Computed values

formula, symmetry, system, theory, volume [Å³ per atom], observed
SnMgSeTe, P63mc, -, r2SCAN+rVV10, 31.2, -
HfMgO₆Sc₂, "R-3, rhombohedral", -, HSE06, 12.1, -
MgCd7SSe7, P3m1, -, r2SCAN+SOC, 28.1, -
SnCd4Se5, I-4, +3% biaxial strain in the (001) plane, r2SCAN+rVV10+SOC, 30.3, -
GeSi, "P4₃22, tetragonal", -, r2SCAN, 21.3, -
ZrPdSn, P63mc, -, LAK, 21.2, ZrPdSn (F-43m): volume 21.05 Å³/atom (diffraction)
MgHf3N, Pm-3m, -, vdW-DF, 18.3, -
Pd4SiGe, Imma, -, r2SCAN+SOC, 15.0, -